Calculated properties

When orthorhombic lithium barium nitride LiBaN (Pnma) is calculated with DFT-PBEsol (remark: doubtful: two programs disagree under PBEsol), the mean atomic volume is 18.0 Å^3/atom.
When hexagonal LuHAt2 (P6_3/mmc) is calculated with r2SCAN+D3(BJ), the mean atomic volume is 27.3 Å^3/atom.
We ran TM on monoclinic strontium oxide SrO4 (P2/m) and found that its mean atomic volume is 14.5 Å^3/atom.
When rhombohedral NiAg intermetallic (R-3m) is calculated with TM, the mean atomic volume is 13.7 Å^3/atom.
We ran DFT (LDA) on cubic cadmium zinc indium oxide CdZnIn4O8 (F-43m) and found that its mean atomic volume is 13.1 Å^3/atom.
We ran DFT-PBEsol on orthorhombic TiAg intermetallic (Pmma) and found that its mean atomic volume is 16.3 Å^3/atom. Experiment gives TiAg (P4/mmm) a volume of 17.17 Å³/atom (diffraction).
When Fr3CsCuBr3 (Amm2) is calculated with DFT-PBEsol, the mean atomic volume is 48.4 Å^3/atom.
When orthorhombic scandium indium nitride Sc2InN3 (Immm) (pressurized to 10 GPa) is calculated with DFT-r2SCAN, the mean atomic volume is 11.4 Å^3/atom.
When Cs3AuCl2 (I4/mmm) is calculated with N12, the mean atomic volume is 45.2 Å^3/atom.
We ran DFT-HSE06 on orthorhombic SrSn intermetallic (Cmcm) and found that its mean atomic volume is 34.9 Å^3/atom. In the lab, it shows a volume of 34.25 Å³/atom (diffraction).
When GaNbO4 (F-43m) is calculated with LAK, the mean atomic volume is 25.9 Å^3/atom. Experiment gives GaNbO4 (C2) a volume of 12.59 Å³/atom (diffraction).
When monoclinic barium tin oxide Ba2Sn3O8 (C2/m) (+0.75% equibiaxial strain in (001)) is calculated with rigid-ion Morse (force field), the mean atomic volume is 16.5 Å^3/atom.
When L12 Al3Zr (Pm-3m) is calculated with vdW-DF3-opt2, the mean atomic volume is 17.2 Å^3/atom. Experiment gives Al3Zr (I4/mmm) a volume of 17.34 Å³/atom (diffraction).
We ran DFT-PBEsol on hexagonal close-packed Sn and found that its mean atomic volume is 26.2 Å^3/atom. As measured, Sn (I41/amd) has a volume of 27.05 Å³/atom (diffraction).
When Nb is calculated with DFT-PBEsol, the mean atomic volume is 17.5 Å^3/atom. When it is measured, the volume is 18.07 Å³/atom (diffraction).
We ran r2SCAN+D3(BJ) on Ta3NbTe8 (R-3m) and found that its mean atomic volume is 27.4 Å^3/atom.
We ran AM05 on orthorhombic ordered Ag5Si0.5Ge0.5 (Imm2) and found that its mean atomic volume is 16.6 Å^3/atom.
When orthorhombic C3Si7 (Imm2) is calculated with DFT (LDA), the mean atomic volume is 13.8 Å^3/atom.
We ran DFT-HSE06 on orthorhombic NbWAl intermetallic (Imma) and found that its mean atomic volume is 16.4 Å^3/atom.
When trigonal Mg6SeO5 (P31m) is calculated with BLYP, the mean atomic volume is 14.5 Å^3/atom.
We ran DFT-r2SCAN on orthorhombic Al3B2Sb5 (Imm2) and found that its mean atomic volume is 24.6 Å^3/atom.
We ran DFT-PBEsol on zircon-type HfSiO4 (-1% equibiaxial strain in (100)) and found that its mean atomic volume is 10.6 Å^3/atom. As measured, unstrained HfSiO4 (I41/amd) has a volume of 10.73 Å³/atom (diffraction).
We ran DFT-r2SCAN on tetragonal gold bismuth oxide AuBiO4 (I-4) and found that its mean atomic volume is 16.0 Å^3/atom.
When cubic rhodium antimonide Rh2Sb (Fm-3m) is calculated with BEEF-vdW, the mean atomic volume is 18.6 Å^3/atom. Experiment gives Rh2Sb (Pnma) a volume of 15.89 Å³/atom (diffraction).
We ran DFT-r2SCAN on orthorhombic YPb2 intermetallic (Cmcm) (-0.75% equibiaxial strain in (100)) and found that its mean atomic volume is 28.2 Å^3/atom. Measurements on unstrained YPb2 (Cmcm) find a volume of 27.77 Å³/atom (diffraction).
When trigonal Ni2AgCuIn2 intermetallic (P3m1) (-2% equibiaxial strain in (11-20)) is calculated with DFT (LDA), the mean atomic volume is 14.2 Å^3/atom.
We ran rVV10 on monoclinic NbOClBr2 (C2) (uniaxial strain ε = -0.8% along [100]) and found that its mean atomic volume is 25.0 Å^3/atom.
When BaTaN2 (R-3m) is calculated with DFT-r2SCAN, the mean atomic volume is 14.4 Å^3/atom.
We ran DFT-r2SCAN on hexagonal MoRu2 intermetallic (P-6m2) and found that its mean atomic volume is 14.2 Å^3/atom.
We ran DFT (LDA) on tetragonal copper aluminum chloride CuAlCl4 (I-4) and found that its mean atomic volume is 21.6 Å^3/atom. In experiments on CuAlCl4 (Pna21), the volume is 25.06 Å³/atom (293 K, diffraction).
When trigonal Mo2Ti2S5Te3 (P3m1) (uniaxial strain ε = +0.75% along [1-100]) is calculated with rVV10, the mean atomic volume is 22.0 Å^3/atom.
When tetragonal strontium chloride SrCl2 (P4_2/mnm) is calculated with DFT-HSE06, the mean atomic volume is 33.9 Å^3/atom. As measured, SrCl2 (Fm-3m) has a volume of 28.23 Å³/atom (diffraction).